[PET-OMat-S (machine-learned potential)] NdFeO₃ (#221), at 5 GPa (remark: not the ground state): volume per atom = 11 Å³/atom [measured: NdFeO3 (Pnma) at ambient pressure: volume = 11.82 Å³/atom (293 K, diffraction)]